First-principles data

1. Cu2Al2S3Te [C2], +2.25% biaxial strain in the (100) plane: LDA ΔE vs. the undeformed cell 5.335 meV atom⁻¹, average in-plane stress (σxx + σyy)/2 (tensile > 0) 1.891 GPa
2. PtTa2Zr2 [I4/mmm]: LDA DOS near EF (about ±0.2 eV) 0.896 states/eV per atom
3. HgNa4P2 [R-3m]: PBEsol (remark: without LO-TO splitting) highest optical phonon frequency at Γ 338 cm⁻¹; vs lab value: highest zone-centre phonon = 350 cm⁻¹ (powder, far-infrared absorption)
4. Ti3Mn3IrRh2Sn3 [Imm2]: PBEsol V/N 14.5 Å3/atom